Q: What does rVV10 give for SnGeIn4Te8 (C2/m) (remark: doubtful: the cells may differ in a second way, such as a distortion that only some of them made, so their differences needn't come from the stated change)?
A: The theoretical energy band gap is 0.00 eV.

Task: estimate the DD-r²SCANH result for MgBePo2 (P-4m2).
Answer: theoretical energy band gap 2.12 eV

Q: What does HSEsol give for a sheet of GeAs2 (Pbam) (2 layers)?
A: The theoretical energy band gap is 1.33 eV.
In experiments on bulk GeAs2 (orthorhombic GeAs2 type, Pbam), the band gap is 1.06 eV.

Q: What does HISS give for 4H-silver iodide?
A: The theoretical energy band gap is 3.04 eV.
Measurements on AgI (phase not stated) find a band gap of 2.82 eV.

Q: What does DFT-PBEsol give for CaAlSiN3 (CASN) (P2_1)?
A: The theoretical energy band gap is 3.32 eV.
When CaAlSiN3 (alloy, Cmc21) is measured, the band gap is 5.0 eV.

Task: estimate the HSE06+D3(BJ) result for a 2D sheet of SnAsSe3 (P6_3mc) (2 ML).
Answer: theoretical energy band gap 0.00 eV

Q: What does DFT-r2SCAN give for the (110) face of MgSc5Ni4 (P4/mmm) (8.9 Å slab)?
A: The theoretical energy band gap is 0.00 eV.

Q: What does HSEsol give for Lu4Te2SeS (P2/m)?
A: The theoretical energy band gap is 0.00 eV.

Q: What does DFT-PBEsol give for In6N5As (P31m)?
A: The theoretical energy band gap is 0.00 eV.

Task: estimate the DFT-HSE06 result for the (100) face of B5P2AsSb2 (C2) (7.7 Å slab).
Answer: theoretical energy band gap 0.80 eV

Q: What does DFT-HSE06 give for KSmS2 (R-3m) (remark: doubtful: the run may have ended in a false, metastable or unconverged electronic or spin state)?
A: The theoretical energy band gap is 0.00 eV.

Task: estimate the MGGAC result for a 2D sheet of Mo2SSe2Te (Cm) (1L).
Answer: theoretical energy band gap 1.54 eV

Task: estimate the SOGGA result for Ca3Al2Ge4 (C2/m).
Answer: theoretical energy band gap 0.00 eV

Q: What does DFT-PBEsol give for the (100) face of AlSnS2 (I4/mcm) (3.9 Å slab)?
A: The theoretical energy band gap is 0.00 eV.

Task: estimate the HSEsol result for a sheet of Ni5SiSe2 (I4/mmm) (2 layers).
Answer: theoretical energy band gap 0.00 eV

Q: What does DFT-PBEsol give for the (110) surface of Zr4FeGa (P4/mcc) (4.6 Å film)?
A: The theoretical energy band gap is 0.00 eV.

Task: estimate the B1WC result for Be4SiGe3P2Sb2As4 (P1).
Answer: theoretical energy band gap 0.64 eV

Q: What does HISS give for Mg4ScZn5 (P4/mmm)?
A: The theoretical energy band gap is 0.00 eV.

Q: What does evGW0@r²SCAN give for AuHgS (C2/m)?
A: The theoretical energy band gap is 1.40 eV.

Q: What does DFT-PBEsol give for Hf3ZrO8 (I-42m)?
A: The theoretical energy band gap is 4.39 eV.

Task: estimate the HSEsol result for a (11-20) slab of Sc2SnN (thickness ≈ 10 Å, indices referred to the ordered cell).
Answer: theoretical energy band gap 0.00 eV

Q: What does EV93 give for the (010) face of YNbO4 (yttrium niobate) (P2/c) (10.8 Å slab)?
A: The theoretical energy band gap is 3.34 eV.
As measured, bulk YNbO4 (C2/c) has a band gap of 4.1 eV (powder, absorption edge and luminescence excitation).

Q: What does DFT-HSE06 give for In3Ga2AlP4Sb2 (Cm)?
A: The theoretical energy band gap is 0.29 eV.

Task: estimate the DFT (LDA) result for a sheet of YHBrI (P-3m1) (1 layer).
Answer: theoretical energy band gap 3.33 eV

Task: estimate the DFT-HSE06 result for the (100) surface of Hf5TiN5 (C2/m) (4.7 Å film).
Answer: theoretical energy band gap 0.00 eV

Q: What does DFT-HSE06 give for BiNbO4 (bismuth niobate) (I4_1/a)?
A: The theoretical energy band gap is 4.12 eV.
When BiNbO4 (Pnna) is measured, the optical gap is 3.08 eV (at an unstated temperature, by diffuse reflectance, on a polycrystal).

Task: estimate the r²SCAN+rVV10 result for β-lead dioxide (P4_2/mnm).
Answer: theoretical energy band gap 0.00 eV
In experiments on it, the optical gap is 1.7 eV (β).

Q: What does HISS give for the (101) surface of Ti5AlPb2 (I4/mcm) (9.3 Å film)?
A: The theoretical energy band gap is 0.00 eV.

Task: estimate the HSEsol result for the (11-20) surface of V4InGaC2 (P-6m2) (7.4 Å film).
Answer: theoretical energy band gap 0.00 eV

Task: estimate the vdW-DF2 result for the (110) surface of NiCuAl2 (Fm-3m) (8.2 Å film).
Answer: theoretical energy band gap 0.00 eV

Q: What does HISS give for the (10-10) face of Fe5Sn (P-3m1) (14.2 Å slab)?
A: The theoretical energy band gap is 0.00 eV.

Task: estimate the DFT-HSE06 result for the (101) face of TaCu (P4/nmm) (10.4 Å slab).
Answer: theoretical energy band gap 0.00 eV